Simulation summary

When Sc3TiPd4 in I4/mmm (+2% biaxial strain in the (001) plane, other dimensions held) is calculated with GGA-PBEsol, the theoretical band gap is 0.00 eV.
We ran revTPSS on TiCo4Ni in F-43m (remark: doubtful: it includes the strain energy of another functional's geometry) and found that its E_f is -0.09 eV/atom.
When Mo3VSe7Te in P3m1 is calculated with rev-vdW-DF2, the average volume per atom is 20.9 Å3/atom.
We ran r²SCAN+rVV10 on AlGa3NP3 in Pmm2 (in the unit cell of Ga3AlNAs3) and found that its theoretical lowest direct bandgap is 0.802 eV.
When RuUB4 in Cmmm (+3% [001] uniaxial strain) is calculated with MS-B86bl, the theoretical band gap is 0.00 eV.
We ran optPBE-vdW on CaOF in C2/m and found that its bulk elastic modulus is 86 GPa.
When ordered Zr0.5Ti0.5GeO4 in I-4 is calculated with TM (remark: doubtful), the mh* (harmonic average over directions) is 1.619 m_0.
We ran rev-vdW-DF2 on VTiHfSe6 in Cm and found that its E_f is -1.03 eV/atom.
When Ir3MoTa4 in I4/mmm is calculated with MVS, the electronic density of states near the Fermi level (within about 0.2 eV) is 0.844 states/eV per atom.
We ran mBEEF on L10-ordered AuFe and found that its electronic density of states near the Fermi level (within about 0.2 eV) is 0.553 states/eV per atom, its ⟨vF⟩ is 4.890 10⁵ m/s, its spin polarization near the Fermi level is -57.85 % and its largest single-site spin moment (m_max) is 3.146 Bohr magnetons. As measured, AuFe (P4/mmm) has an ordered moment of 2.5 μB (film, for Fe).
When Ga5CoU in P4/mmm is calculated with DFT-LDA, the theoretical band gap is 0.00 eV. Experimentally, it has a band gap of 0 eV (a metal, no gap).
When GaInAl2N4 in C2/m (on the lattice of ScInAl2N4) is calculated with PET-OMat-S (machine-learned potential), the bulk elastic modulus is 164 GPa.
We ran r2SCAN meta-GGA on GaCuZn2Se4 in Pmm2 and found that its theoretical band gap is 0.00 eV.
When Cs2SeS2 in Cmc21 (-2% uniaxial strain along [001]) is calculated with r2SCAN meta-GGA, the average volume per atom is 35.4 Å3/atom.
We ran r²SCAN+D3(BJ) on C10H10Cl2ZnN6O2 in P-1 and found that its average volume per atom is 10.1 Å3/atom.
We ran r2SCAN meta-GGA on CoHf4Zr in P4/mmm (+2.4% [001] uniaxial strain) and found that its cell length a is 3.146 angstrom, its cell parameter along the c axis is 12.24 angstrom, its density is 11.84 g cm⁻³, its mean nearest-neighbor separation is 2.920 angstrom, its shortest Zr–neighbor distance in the first coordination shell is 3.146 angstrom and its distance from Zr to its farthest first-shell neighbor is 3.267 angstrom.
When V3FeAl2C2 in P3m1 (-1% biaxial strain in the (0001) plane) is calculated with r2SCAN meta-GGA, the average volume per atom is 11.4 Å3/atom.
When In6YLu in P4/mmm is calculated with LDA (VWN) (remark: doubtful), the electronic density of states near the Fermi level (within about 0.2 eV) is 0.400 states/eV per atom.
We ran rMS-RPBEl on K2NiF4-type Ca2SiO4 (pressure: 4 GPa) and found that its average electron effective mass is 0.64 m_0.
When Cs2TeCl2Br4 in I4/mmm is calculated with PET-OMat-S+D3(BJ) (machine-learned potential), the E_f is -1.48 eV/atom.
We ran SevenNet-l3i5 (machine-learned potential) on ordered Zn0.6Cd0.2Hg0.2Se0.2Te0.8 in Pm (-3% [010] uniaxial strain) and found that its average volume per atom is 30.7 Å3/atom.
We ran GGA-PBEsol on Ta2O5 in C2/m and found that its average volume per atom is 17.9 Å3/atom. In experiments on Ta2O5 (Pmmm), the volume is 12.73 Å³/atom (diffraction).
We ran GAM on SnIn2Fe6Sb in P-6m2 and found that its electronic density of states near the Fermi level (within about 0.2 eV) is 0.909 states/eV per atom, its spin polarization near the Fermi level is -70.55 % and its largest single-site spin moment (m_max) is 2.881 Bohr magnetons.
We ran SevenNet-l3i5 (machine-learned potential) on SnCu3 in P63/mmc and found that its average volume per atom is 14.5 Å3/atom. Experimentally, SnCu3 (Cmcm) has a volume of 14.28 Å³/atom (293 K, diffraction).
When SbP3Se6 in P21/m is calculated with r²SCAN+D3(BJ), the E_f is -0.02 eV/atom.
When In2CuSn2 in C2/m is calculated with r2SCAN meta-GGA, the E_f is 0.05 eV/atom.
When ordered Sc0.2In0.6Al0.2N in Imm2 is calculated with r²SCAN+SOC, the mh* (harmonic average over directions) is 0.733 m_0.
When C4H12CuN2O4 in P21/c is calculated with HSE06+D3 (remark: doubtful: two programs disagree under rVV10), the cell parameter along the c axis is 7.253 angstrom. As measured, it has a = 5.452, b = 10.22, c = 7.518 Å (single crystal, 295 K, single-crystal X-ray diffraction, on the paper's own axes).
We ran r2SCAN meta-GGA on InNi8 in I4/mmm (ferromagnetic configuration) and found that its magnetic moment per atom is 0.47 μB per atom.
We ran rev-vdW-DF2 on Bi2S2Te in Immm (remark: doubtful) and found that its mh* (harmonic average over directions) is 0.390 m_0.
When Co5NiCu4 in P3m1 is calculated with HSE06 hybrid DFT, the theoretical band gap is 0.00 eV.
We ran vdW-DF-cx on SAsF3 in Pnma and found that its mh* (harmonic average over directions) is 2.994 m_0.